{"compound": "rock-salt YAs", "space_group": "Fm-3m", "system": "(100) surface", "method": "GGA-PBE", "γ_surf [J m⁻²]": 0.66}
{"compound": "ThZrTe6", "space_group": "Pm", "method": "r2SCAN+rVV10", "E_f [eV per atom]": -0.95}
{"compound": "Y2MoTe3O12", "space_group": "No. 62", "method": "r2SCAN+D4", "net spin moment [Bohr magnetons per atom]": 0.00}
{"compound": "NiGaSb", "space_group": "No. 166", "method": "r²SCAN", "E_f [eV per atom]": -0.19}
{"compound": "Ba2Pt", "space_group": "Cmcm", "system": "(111) surface", "method": "GGA-PBE", "γ_surf [J m⁻²]": 0.30}
{"compound": "CeRh2In (110) surface", "space_group": "No. 225", "method": "GGA-PBE", "vacuum work function [eV]": 3.34}
{"compound": "LaPt (111) surface", "space_group": "No. 51", "method": "r2SCAN+rVV10", "vacuum work function [eV]": 2.72}
{"compound": "NdPaN2Se", "space_group": "No. 58", "method": "r²SCAN", "mass per unit volume [g/cc]": 8.39, "energy relative to competing phases [meV per atom]": 5}
{"compound": "KBaVO4", "space_group": "No. 62", "experiment": "volume = 16.99 Å³/atom (diffraction)", "method": "r²SCAN", "volume [A^3/atom]": 17.0}
{"compound": "UCoAs2", "space_group": "P4/nmm", "system": "(001) surface", "method": "RPBE", "ΔE_H (RPBE) [eV]": 0.12, "E_ads of CO (RPBE) [eV]": -1.32, "RPBE ΔΔE_ads (H − CO) [eV]": 1.44}
{"compound": "CaMgSiS4", "space_group": "Pnma", "method": "r2SCAN+U, at the ground state's structure", "estimated 5d level depth (EC − E_5d) of divalent europium [eV]": 0.48}
{"compound": "orthorhombic sodamide", "method": "HSE", "calculated energy band gap [eV]": 3.32}